Computed values

With optB88-vdW, we obtain for the CoNi2Cu2 (1 1 0) surface (I4/mmm) (7.0 Å thick film) a density of states within about 0.2 eV of the Fermi level of 0.945 states/eV per atom, a spin polarisation near the Fermi level of -65.06 % and a largest spin moment on one atom of 1.821 μB.
With GGA-PBE, we obtain for the zinc blende CoN (1 1 0) surface (6.0 Å thick film) a density of states within about 0.2 eV of the Fermi level of 0.777 states/eV per atom.
With revPBE, we obtain for a slab model of the (111) surface of Ni3Fe (roughly 8 angstroms thick) (remark: doubtful) a spin polarisation near the Fermi level of -63.30 %.
Calculations on a 2D sheet of CdI2-type PtSe2 (1-layer) with DFT-LDA yield a calculated band gap of 1.26 eV. Experimentally, PtSe2 (1T monolayer, P-3m1) has a band gap of 2.0 eV (monolayer, film, 77 K, scanning tunnelling spectroscopy).